{"compound": "WC-type NbN", "space_group": "No. 187", "system": "sheared by +2.25% between the [1-100] and [0001] axes", "method": "rMS-RPBEl", "D(E) averaged from about 0.2 eV below to about 0.2 eV above EF [states/eV per atom]": 0.107, "strain energy per atom [meV/atom]": 3.924, "shear stress [GPa]": 5.048}
{"compound": "tetragonal Co2 Ir12 Ni1", "space_group": "No. 87", "system": "-0.8% isotropic strain within the (001) plane", "method": "r2SCAN meta-GGA", "net magnetization [μ_B/atom]": 0.4}
{"compound": "tetragonal Pd1 Sc5 Sn4", "space_group": "No. 123", "method": "GGA-PBEsol", "cell volume per atom [Å³/atom]": 21}
{"compound": "triclinic In1 Na1 P1", "space_group": "No. 2", "method": "DFT-LDA", "remark": "doubtful: the gap is so narrow that the bands may be inverted", "conduction-band effective mass [m_0]": 0.28}
{"compound": "trigonal ordered In0.125Ga0.875Se0.875S0.125", "space_group": "No. 156", "system": "+2% isotropic strain within the (0001) plane", "method": "rev-vdW-DF2", "cell volume per atom [Å³/atom]": 26}
{"compound": "trigonal Cs1 P2 Tl1 Zn2", "space_group": "No. 164", "method": "PET-OMat-S (machine-learned potential)", "ΔHf [eV atom⁻¹]": -0.3}
{"compound": "tetragonal Bi2 Hf3 Sc1", "space_group": "No. 115", "method": "HSE06 hybrid DFT", "remark": "doubtful: it includes the strain energy of another functional's geometry", "ΔHf [eV atom⁻¹]": -0.2}
{"compound": "rhombohedral Li1 Se2 Yb1", "space_group": "No. 166", "method": "GGA-PBEsol", "lowest zone-center optical phonon frequency (negative if imaginary) [1/cm]": 119.8, "mean electronic dielectric constant ε∞": 7.103, "n∞ (orientational average)": 2.665, "refractive index difference ne − no": -0.264}
{"compound": "monoclinic Bi2 I1 In1 S4", "space_group": "No. 12", "system": "+3% (001) biaxial strain, out-of-plane dimension fixed", "method": "GGA-PBEsol", "hole effective mass mh* harmonically averaged over directions [m_0]": 0.822, "strain energy per atom [meV/atom]": 13.11, "average in-plane normal stress (+ tensile, − compressive) [GPa]": 2.514}
{"compound": "orthorhombic O3 Ru1 Sr1", "space_group": "No. 74", "system": "-2% isotropic strain within the (010) plane", "method": "GGA-PBEsol", "net magnetization [μ_B/atom]": 0.3, "lab value": "unstrained O3 Ru1 Sr1 (orthorhombic distorted perovskite (GdFeO3 type), Pnma): saturation moment per atom = 0.28 μB (high-field magnetization)"}
{"compound": "Sn13C", "space_group": "I-4m2", "method": "r2SCAN meta-GGA", "calculated density [g/cm³]": 5.731, "average nearest-neighbor distance [Å]": 2.731, "a [Å]": 4.486, "lattice constant c [Å]": 44.79, "Sn-site bond length averaged over the 4 nearest neighbours [Å]": 2.786}
{"compound": "trigonal Cr1 Cs1 H6 Mg1 Rb1", "space_group": "No. 156", "system": "AFM, alternating (10-11) planes", "method": "r2SCAN+rVV10", "computed VBM–CBM gap [eV]": 0.8}
{"compound": "MgPbZn2Te4", "space_group": "Amm2", "method": "LAK", "hole effective mass mh* harmonically averaged over directions [m_0]": 0.491}
{"compound": "monoclinic ordered Y3Sc0.5In0.5N4", "space_group": "No. 10", "method": "WC", "remark": "doubtful: it includes the strain energy of another functional's geometry", "ΔHf [eV atom⁻¹]": -1.6}
{"compound": "triclinic C10H12As2O4", "space_group": "No. 2", "method": "rVV10", "Voigt–Reuss–Hill shear modulus [GPa]": 4.83, "E_Hill [GPa]": 12.94, "polycrystalline Poisson's ratio ν (Hill average)": 0.339}
{"compound": "cubic perovskite CaVO3", "method": "RPA@r2SCAN", "ΔHf [eV atom⁻¹]": -2.9}
{"compound": "monoclinic C18H16S2", "space_group": "No. 14", "system": "at 1.5 GPa", "method": "HSEsol", "remark": "doubtful", "hole effective mass mh* harmonically averaged over directions [m_0]": 2.958}
{"compound": "Zr4Hg", "space_group": "C2/m", "method": "PET-OMat-S (machine-learned potential)", "cell volume per atom [Å³/atom]": 23}
{"compound": "orthorhombic Au1 In1 Ni1", "space_group": "No. 74", "method": "WC", "D(E) averaged from about 0.2 eV below to about 0.2 eV above EF [states/eV per atom]": 0.478}
{"compound": "rhombohedral C1 Mo1 Si1 Ti1", "space_group": "No. 160", "system": "at 3 GPa", "method": "TPSS", "D(E) averaged from about 0.2 eV below to about 0.2 eV above EF [states/eV per atom]": 0.767, "average electron speed at the Fermi level [10⁵ m/s]": 3.450}
{"compound": "monoclinic Hf2 Re1 S5 Te1", "space_group": "No. 8", "method": "DFT-LDA", "remark": "doubtful: the average over energy may be far from the value at the Fermi level itself, and can even change the other way", "D(E) averaged from about 0.2 eV below to about 0.2 eV above EF [states/eV per atom]": 0.498}
{"compound": "tetragonal Fe1 Ni1", "space_group": "No. 131", "system": "initial structure: P42/mmc", "method": "HSE06 hybrid DFT", "remark": "doubtful: it includes the strain energy of another functional's geometry", "ΔHf [eV atom⁻¹]": -0.2}
{"compound": "rhombohedral Cd3 O6 Y2", "space_group": "No. 160", "system": "using the Mg3Y2O6 cell parameters", "method": "evGW0@r2SCAN", "computed lowest direct bandgap [eV]": 2.056}
{"compound": "rhombohedral C5 Hf2 Nb2 W1", "space_group": "No. 160", "system": "at 6 GPa", "method": "r2SCAN meta-GGA", "a [Å]": 3.171, "lattice constant c [Å]": 77.64, "calculated density [g/cm³]": 11.59, "average nearest-neighbor distance [Å]": 2.229, "d_min(Nb–first shell) [Å]": 2.214, "longest Nb–X distance (X = first-shell neighbor) [Å]": 2.255}